Simulation summary

[PBEsol] CaNiPt2Al2 (No. 65): electronic DOS in a window of about ±0.4 eV centered on the Fermi energy = 0.355 states/eV per atom, VRH shear modulus G = 77.62 GPa, isotropic Young's modulus in the Voigt–Reuss–Hill (VRH) scheme = 196.0 GPa, maximum zone-centre phonon frequency ω_max of the modelled cell = 388.1 cm⁻¹, ΔE_mix vs. P6/mmm CaNi3Al2 and P6/mmm CaPt3Al2 = -38.62 meV/atom, Poisson's ratio from the Hill-averaged bulk and shear moduli = 0.262
[mTASK] SnIn4Te7 (No. 164): electronic DOS in a window of about ±0.4 eV centered on the Fermi energy = 0.192 states/eV per atom
[r2SCAN] Mg4Mn4SnSi2Ge (No. 107): electronic DOS in a window of about ±0.4 eV centered on the Fermi energy = 0.473 states/eV per atom, spin polarization around the Fermi energy = -12.82 %, maximum zone-centre phonon frequency ω_max of the modelled cell = 311.7 cm⁻¹, maximum spin magnetic moment on a single atom = 3.557 Bohr magnetons, ΔE_mix vs. I4mm Mg4Mn4Si3Ge and I4mm Mg4Mn4Sn3Ge = 17.51 meV/atom
[r²SCAN+D3(BJ)-ATM+SOC] HfVSn (I4/mmm): electronic DOS in a window of about ±0.4 eV centered on the Fermi energy = 0.605 states/eV per atom
[LDA] Hf3MoSe5Te3 (No. 156): electronic DOS in a window of about ±0.4 eV centered on the Fermi energy = 0.399 states/eV per atom
[r²SCAN+rVV10] WNi3Zn2 (P4/mmm): electronic DOS in a window of about ±0.4 eV centered on the Fermi energy = 0.509 states/eV per atom
[HSE06] Pd3Ag2AuO6 (No. 10): electronic DOS in a window of about ±0.4 eV centered on the Fermi energy = 0.240 states/eV per atom
[TASK] Ca2TaO3 (No. 12), using the Ca2VO3 cell parameters (remark: doubtful: a missing or small moment may come from starting with too little spin, or none): electronic DOS in a window of about ±0.4 eV centered on the Fermi energy = 0.253 states/eV per atom
[LDA] TaWPd6 (No. 65): electronic DOS in a window of about ±0.4 eV centered on the Fermi energy = 0.516 states/eV per atom
[PBEsol] La4Pd2Zn3Ag3 (Fmm2): electronic DOS in a window of about ±0.4 eV centered on the Fermi energy = 0.706 states/eV per atom
[LDA] ZnWSe4 (No. 15): electronic DOS in a window of about ±0.4 eV centered on the Fermi energy = 0.307 states/eV per atom
[v2-sregTM] tetragonal SnO: electronic DOS in a window of about ±0.4 eV centered on the Fermi energy = 0.052 states/eV per atom
[HISS] Hf4Nb4NiPd3 (No. 107): electronic DOS in a window of about ±0.4 eV centered on the Fermi energy = 0.616 states/eV per atom
[HSE06] VPd2Pt (No. 123): electronic DOS in a window of about ±0.4 eV centered on the Fermi energy = 0.457 states/eV per atom, spin polarization around the Fermi energy = 28.77 %, maximum zone-centre phonon frequency ω_max of the modelled cell = 243.3 cm⁻¹, maximum spin magnetic moment on a single atom = 1.692 Bohr magnetons, ΔE_mix vs. Pm-3m VPt3 and Pm-3m VPd3 = -7.440 meV/atom
[r2SCAN] Ti6Mn3Al2Tl (No. 65): electronic DOS in a window of about ±0.4 eV centered on the Fermi energy = 0.488 states/eV per atom
[PBEsol] Ga2InNSbAs (No. 8): electronic DOS in a window of about ±0.4 eV centered on the Fermi energy = 0.076 states/eV per atom, maximum zone-centre phonon frequency ω_max of the modelled cell = 583.2 cm⁻¹, ΔE_mix vs. Imm2 Ga2InNSb2 and Imm2 Ga2InNAs2 = 15.17 meV/atom
[BLYP] pyrochlore Lu2V2O7: electronic DOS in a window of about ±0.4 eV centered on the Fermi energy = 0.446 states/eV per atom, spin polarization around the Fermi energy = 98.74 %, maximum spin magnetic moment on a single atom = 0.975 Bohr magnetons [measured: ordered moment 0.95 μB (powder, for V, 5 K, SQUID saturation moment per V)]
[HISS] La6As2SbBi3 (No. 12), at p = 6 GPa: electronic DOS in a window of about ±0.4 eV centered on the Fermi energy = 0.098 states/eV per atom
[MS2] Y2Rh3Ge (No. 166): electronic DOS in a window of about ±0.4 eV centered on the Fermi energy = 0.520 states/eV per atom
[optB86b-vdW] WIrRh2 (Cmcm): electronic DOS in a window of about ±0.4 eV centered on the Fermi energy = 0.698 states/eV per atom, ΔE_mix vs. P63/mmc WIr3 and P63/mmc WRh3 = -7.988 meV/atom
[PBEsol] Sr3La3AlGa2Si3 (No. 5): electronic DOS in a window of about ±0.4 eV centered on the Fermi energy = 0.684 states/eV per atom
[HSE06] Si3As4 (Fd-3m): electronic DOS in a window of about ±0.4 eV centered on the Fermi energy = 0.308 states/eV per atom
[MS1] Ti2Nb3Fe (No. 166): electronic DOS in a window of about ±0.4 eV centered on the Fermi energy = 0.829 states/eV per atom
[PBEsol] CoFe2Cu2 (No. 10): electronic DOS in a window of about ±0.4 eV centered on the Fermi energy = 0.881 states/eV per atom, spin polarization around the Fermi energy = -50.69 %, maximum zone-centre phonon frequency ω_max of the modelled cell = 294.0 cm⁻¹, maximum spin magnetic moment on a single atom = 2.554 Bohr magnetons
[TASK] InGa6N5As2 (No. 160): electronic DOS in a window of about ±0.4 eV centered on the Fermi energy = 0.091 states/eV per atom
[PBEsol] BaZn2AlSi (No. 42): electronic DOS in a window of about ±0.4 eV centered on the Fermi energy = 0.332 states/eV per atom, maximum zone-centre phonon frequency ω_max of the modelled cell = 328.6 cm⁻¹
[r2SCAN] Ag2PbSeTe2 (No. 36), using the Ag2SnSeTe2 cell parameters: electronic DOS in a window of about ±0.4 eV centered on the Fermi energy = 0.458 states/eV per atom
[r2SCAN] Ti3MoCuNi (No. 139), +2% biaxial strain parallel to (110), zero out-of-plane strain: electronic DOS in a window of about ±0.4 eV centered on the Fermi energy = 1.075 states/eV per atom, energy relative to the unstrained structure = 11.53 meV/atom, average in-plane stress (tensile positive) = 6.058 GPa
[r2SCAN] La2Co5PtAl4 (No. 65): electronic DOS in a window of about ±0.4 eV centered on the Fermi energy = 0.655 states/eV per atom, spin polarization around the Fermi energy = -33.80 %, maximum spin magnetic moment on a single atom = 1.301 Bohr magnetons
[mBEEF] VIr5 (No. 65): electronic DOS in a window of about ±0.4 eV centered on the Fermi energy = 0.672 states/eV per atom
[MS1] Zr2Se (No. 63): electronic DOS in a window of about ±0.4 eV centered on the Fermi energy = 0.555 states/eV per atom
[r²SCAN+rVV10] TiTaNbC3 (P4mm), on the lattice of VTaNbC3: electronic DOS in a window of about ±0.4 eV centered on the Fermi energy = 0.294 states/eV per atom